Calculated properties

Task: estimate the DFT (r2SCAN) result for Cu15Te8 in P3m1.
Answer: fractional area of the dominant set of symmetry-equivalent faces on the Wulff polyhedron 61 % and Wulff shape elongation 1

Q: What does DFT (r2SCAN) give for Nb7Re in I4/mmm, #139?
A: The bulk modulus K is 195 GPa.

Task: estimate the hybrid DFT (HSE06) result for MgCdSi2P4 in I-4, #82.
Answer: calculated Eg^dir 2.12 eV, calculated Eg (with SOC) 2.12 eV, mass per unit volume 3.13 g/cm^3 and energy relative to competing phases -2 meV per atom

As measured, UO3 (Pm-3m) has a volume of 18.06 Å³/atom (diffraction).
Task: estimate the DFT (r2SCAN) result for δ-uranyl oxide.
Answer: mean atomic volume 18 Å3/atom

Task: estimate the DFT (PBEsol) result for a (013)-oriented surface of Sc5Ni4Si6 in Immm, #71 (no spin).
Answer: surface formation energy 1.8 J/m^2

Q: What does DFT (r2SCAN) give for Hf4GaAlC2 in P-6m2, #187?
A: The elastic shear modulus is 113 GPa and the Young's modulus is 269 GPa.

Task: estimate the G0W0@r2SCAN result for RbTbSe2 in R-3m, #166 (remark: 4f levels left out).
Answer: calculated G0W0 band gap 3.51 eV

Q: What does HSEsol give for Ba15CrSn8Te24 in P1?
A: The mass per unit volume is 5.38 g/cm^3 and the energy relative to competing phases is 72 meV per atom.